First-principles data

[r2SCAN] CaReB₄ (#65): formation energy from the elements = -0.4 eV per atom
[PBE0] Ca₃La₂Ag₃BiF₁₈ (#143): cell volume per atom = 14 Å³/atom
[r2SCAN] SrCu₂Al₃ (101̄0) surface (#191): N₂ adsorption energy ΔE_ads in the molecular state from r2SCAN = -0.27 eV
[r2SCAN] FeB-type TiB (210) surface: adsorption energy E_ads of O at the r2SCAN level = -2.549 eV
[DD-r²SCANH with spin-orbit coupling] Zn4SeS3 (I-42m): DD-r2SCANH minimum direct gap minus fundamental gap = 0.00 eV
[HSE06] Cu₃NbSe₄ (#121): calculated band gap = 0.9 eV [experiment: Cu3NbSe4 (P-43m): band gap 2.17 eV (powder, diffuse reflectance edge)]
[HSE06] Ag2CuAsSe4 (I-4): calculated direct gap Eg^dir = 0.41 eV, calculated electronic band gap Eg with SOC included = 0.35 eV
[r2SCAN] ScHf₆N (#15): formation energy from the elements = -0.5 eV per atom